## Tl2TeBr6 (space group No. 128)
LAK results
a-axis length: 7.482 Å
length of lattice vector c: 11.217 Å
expt.: a = 7.468 Å (X-ray powder diffraction)

## hematite (Fe2O3)
r2SCAN+rVV10 results
a-axis length: 4.998 Å
length of lattice vector c: 13.711 Å
expt.: a = 5.036, c = 13.749 Å (hematite (alpha, corundum structure))

## C14 Laves phase NbFe2 (space group P63/mmc)
r2SCAN+D4 results
ΔE_f: -0.02 eV/atom
expt.: formation enthalpy -61.4 kJ/mol (C14)

## indium iodide (InI) (space group No. 63)
r2SCAN0 results
calculated band gap: 2.60 eV

## β-PdH
vdW-DF-cx results
volume: 8.5 Å³ per atom
expt.: volume 8.52 Å³/atom (diffraction)

## MgAgAs-type ErPdSb
vdW-DF2 results
volume: 25.7 Å³ per atom

## wolframite-type ZnWO4
SCAN results
a-axis length: 4.661 Å
b-axis lattice constant: 5.721 Å
length of lattice vector c: 4.891 Å
β angle: 90.47 °
expt.: a = 4.698, b = 5.722, c = 4.928 Å (powder XRD, on the paper's own axes)

## La4Cu6MnS10 (space group P-1)
r2SCANh results
remark: in its own antiferromagnetic order
net magnetization: 0.00 μB per atom

## EuBiW2O9 (space group Pnma)
B3LYP results
calculated band gap: 2.66 eV

## Rb3Ti3O(PO4)3(P2O7) (space group No. 29)
BLYP results
a-axis length: 18.790 Å
b-axis lattice constant: 6.418 Å
length of lattice vector c: 15.163 Å
expt.: a = 18.297, b = 6.304, c = 14.794 Å (orthorhombic, single crystal, 296.15 K, single-crystal XRD, on the paper's own axes)

## alpha-Bi2O3
DFT (r2SCAN) results
atomization energy per atom: 3.90 eV/atom
expt.: cohesive energy 1735.6 kJ/mol (298 K, standard enthalpy of atomisation)

## cubic AlAs
DFT (PBE) results
ΔE_f: -0.49 eV/atom
expt.: formation enthalpy -27.8 kcal/mol (298 K)